We ran r2SCAN+D3(BJ) on Hf3Ti2S5Se5 in Cm (-2% biaxial strain in the (010) plane) and found that its unit-cell parameter a is 13.42 angstrom, its b is 3.632 angstrom, its c-axis lattice parameter is 13.52 angstrom, its crystallographic density D_x is 5.982 g/cc, its mean nearest-neighbour distance is 2.493 angstrom and its distance from selenium to the closest atom in its first coordination shell is 2.480 angstrom. We ran r2SCAN meta-GGA on Y4ZrN5 in I4/m and found that its unit-cell parameter a is 7.619 angstrom, its c-axis lattice parameter is 4.822 angstrom, its crystallographic density D_x is 6.133 g/cc and its mean nearest-neighbour distance is 2.354 angstrom. We ran HSE06 hybrid DFT on Zr3TiSe8 in Cmmm and found that its unit-cell parameter a is 8.977 angstrom, its b is 9.031 angstrom, its c-axis lattice parameter is 7.548 angstrom, its crystallographic density D_x is 5.174 g/cc, its mean nearest-neighbour distance is 2.570 angstrom and its distance from titanium to the closest atom in its first coordination shell is 2.497 angstrom. When Ga2Al6N6AsP in Cm is calculated with r2SCAN meta-GGA, the unit-cell parameter a is 10.69 angstrom, the b is 6.614 angstrom, the c-axis lattice parameter is 7.881 angstrom, the crystallographic density D_x is 3.946 g/cc, the mean nearest-neighbour distance is 1.958 angstrom and the ∠(a, c) of the conventional cell is 132.1 deg. When Y3Sc3RhPbSi in P-6, hexagonal is calculated with r2SCAN meta-GGA, the unit-cell parameter a is 7.699 angstrom, the c-axis lattice parameter is 4.215 angstrom, the crystallographic density D_x is 5.678 g/cc, the mean nearest-neighbour distance is 2.925 angstrom, the distance from scandium to the closest atom in its first coordination shell is 2.779 angstrom and the maximum first-shell bond length around scandium is 3.547 angstrom. When wurtzite BeO is calculated with HSE06 hybrid DFT, the unit-cell parameter a is 2.688 angstrom, the c-axis lattice parameter is 4.363 angstrom, the crystallographic density D_x is 3.043 g/cc, the mean nearest-neighbour distance is 1.641 angstrom, the distance from beryllium to the closest atom in its first coordination shell is 1.641 angstrom and the maximum first-shell bond length around beryllium is 1.649 angstrom. Measurements on it find a = 2.69 Å and a density of 3.01 g/cm³ (α). We ran DFT (PBEsol) on RbKMnF6 in F-43m, cubic (ferromagnetic alignment) and found that its unit-cell parameter a is 8.313 angstrom, its crystallographic density D_x is 3.393 g/cc and its mean nearest-neighbour distance is 2.067 angstrom. We ran DFT (PBEsol) on NiAs-type PtSn and found that its unit-cell parameter a is 4.124 angstrom, its c-axis lattice parameter is 5.440 angstrom, its crystallographic density D_x is 13.01 g/cc, its mean nearest-neighbour distance is 2.731 angstrom and its minimum pair distance r_min around Pt sites is 2.720 angstrom. In the lab, PtSn (P63/mmc) shows a = 4.111, c = 5.439 Å (NiAs type (B8), X-ray diffraction) and a density of 13.18 g/cm³ (niggliite, nickeline group). We ran r2SCAN+rVV10 on AlBN2 in Pmm2 (at 8 GPa) and found that its unit-cell parameter a is 2.725 angstrom, its b is 5.539 angstrom, its c-axis lattice parameter is 4.978 angstrom, its crystallographic density D_x is 2.909 g/cc, its mean nearest-neighbour distance is 1.525 angstrom and its distance from aluminum to the closest atom in its first coordination shell is 1.714 angstrom. When CoRh in Pnma, orthorhombic is calculated with r2SCAN meta-GGA, the unit-cell parameter a is 4.607 angstrom, the b is 4.203 angstrom, the c-axis lattice parameter is 5.203 angstrom, the crystallographic density D_x is 10.67 g/cc and the mean nearest-neighbour distance is 2.570 angstrom. When PtNO2F6 in Cmmm, orthorhombic (+0.8% axial strain in the [010] direction) is calculated with r2SCAN+D3(BJ), the unit-cell parameter a is 6.527 angstrom, the b is 6.932 angstrom, the c-axis lattice parameter is 5.517 angstrom, the crystallographic density D_x is 4.724 g/cc, the mean nearest-neighbour distance is 1.672 angstrom and the distance from fluorine to the closest atom in its first coordination shell is 1.896 angstrom. When CH2N4 in P1, triclinic is calculated with rev-vdW-DF2, the unit-cell parameter a is 3.572 angstrom, the b is 4.671 angstrom, the c-axis lattice parameter is 4.907 angstrom, the crystallographic density D_x is 1.625 g/cc and the mean nearest-neighbour distance is 1.177 angstrom. Experimentally, it has a = 3.725, b = 4.773, c = 4.936 Å (293 K, X-ray diffraction, on the paper's own axes). When Cd2InVAs4 in I-4, tetragonal is calculated with r2SCAN meta-GGA, the unit-cell parameter a is 6.030 angstrom, the c-axis lattice parameter is 11.58 angstrom, the crystallographic density D_x is 5.443 g/cc, the mean nearest-neighbour distance is 2.468 angstrom, the distance from cadmium to the closest atom in its first coordination shell is 2.659 angstrom and the maximum first-shell bond length around cadmium is 2.682 angstrom. When MgV2Se4 in C2/m, monoclinic is calculated with r2SCAN meta-GGA, the unit-cell parameter a is 13.90 angstrom, the b is 3.469 angstrom, the c-axis lattice parameter is 6.096 angstrom, the crystallographic density D_x is 5.471 g/cc, the mean nearest-neighbour distance is 2.520 angstrom and the ∠(a, c) of the conventional cell is 114.1 deg. We ran HSE06 hybrid DFT on Ba4CaTe5 in R-3m, rhombohedral and found that its unit-cell parameter a is 4.884 angstrom, its c-axis lattice parameter is 59.91 angstrom, its crystallographic density D_x is 4.941 g/cc, its mean nearest-neighbour distance is 3.436 angstrom, its distance from barium to the closest atom in its first coordination shell is 3.497 angstrom and its maximum first-shell bond length around barium is 3.500 angstrom. We ran r2SCAN meta-GGA on Ag3Cu2NiIn2 in R3m, rhombohedral and found that its unit-cell parameter a is 4.472 angstrom, its c-axis lattice parameter is 22.15 angstrom, its crystallographic density D_x is 9.598 g/cc, its mean nearest-neighbour distance is 2.629 angstrom, its distance from silver to the closest atom in its first coordination shell is 2.684 angstrom and its maximum first-shell bond length around silver is 3.253 angstrom. We ran DFT (PBEsol) on Co3RuAg6Cu6 in Pm, monoclinic and found that its unit-cell parameter a is 4.638 angstrom, its b is 2.657 angstrom, its c-axis lattice parameter is 17.50 angstrom, its crystallographic density D_x is 10.10 g/cc, its mean nearest-neighbour distance is 2.600 angstrom and its ∠(a, c) of the conventional cell is 95.05 deg. When Ba4Ta2O9 in P63/m (-1.2% uniaxial strain along [1-100]) is calculated with HSE06 hybrid DFT, the unit-cell parameter a is 6.044 angstrom, the c-axis lattice parameter is 16.57 angstrom, the crystallographic density D_x is 6.631 g/cc, the mean nearest-neighbour distance is 2.143 angstrom, the distance from tantalum to the closest atom in its first coordination shell is 1.888 angstrom and the maximum first-shell bond length around tantalum is 1.891 angstrom. Measurements on unstrained Ba4Ta2O9 (P63/m) find a = 6.189, c = 16.128 Å (diffraction). We ran r2SCAN meta-GGA on Co7RhNi2 in P3m1, trigonal and found that its unit-cell parameter a is 2.519 angstrom, its c-axis lattice parameter is 20.19 angstrom, its crystallographic density D_x is 9.469 g/cc and its mean nearest-neighbour distance is 2.447 angstrom. We ran HSE06 hybrid DFT on AuTaBr6 in R-3, rhombohedral (at 8 gigapascals) and found that its unit-cell parameter a is 6.237 angstrom, its c-axis lattice parameter is 17.18 angstrom, its crystallographic density D_x is 7.380 g/cc, its mean nearest-neighbour distance is 2.501 angstrom, its distance from tantalum to the closest atom in its first coordination shell is 2.472 angstrom and its maximum first-shell bond length around tantalum is 2.472 angstrom. We ran r2SCAN meta-GGA on wurtz-stannite Ag2CdSiS4 and found that its unit-cell parameter a is 7.647 angstrom, its b is 7.034 angstrom, its c-axis lattice parameter is 6.606 angstrom, its crystallographic density D_x is 4.528 g/cc and its mean nearest-neighbour distance is 2.279 angstrom. Experiment gives it a = 7.957 Å (single crystal, 294 K, single-crystal X-ray diffraction, on the paper's own axes). We ran rVV10 on C6H2Cl2O4 in P21/c and found that its unit-cell parameter a is 7.520 angstrom, its b is 5.514 angstrom, its c-axis lattice parameter is 9.833 angstrom, its crystallographic density D_x is 2.048 g/cc, its mean nearest-neighbour distance is 1.273 angstrom and its ∠(a, c) of the conventional cell is 123.8 deg. Experiment gives it a = 7.534 Å (single crystal, 100 K, single-crystal X-ray diffraction, on the paper's own axes). We ran r2SCAN meta-GGA on SnGe in C2/m, monoclinic (under biaxial strain of -2.4% in the (010) plane) and found that its unit-cell parameter a is 6.066 angstrom, its b is 5.656 angstrom, its c-axis lattice parameter is 6.028 angstrom, its crystallographic density D_x is 7.138 g/cc, its mean nearest-neighbour distance is 2.701 angstrom and its distance from germanium to the closest atom in its first coordination shell is 2.555 angstrom. When Ti3V2Mn3 in Immm is calculated with r2SCAN meta-GGA, the unit-cell parameter a is 2.959 angstrom, the b is 4.282 angstrom, the c-axis lattice parameter is 16.71 angstrom, the crystallographic density D_x is 6.433 g/cc and the mean nearest-neighbour distance is 2.431 angstrom.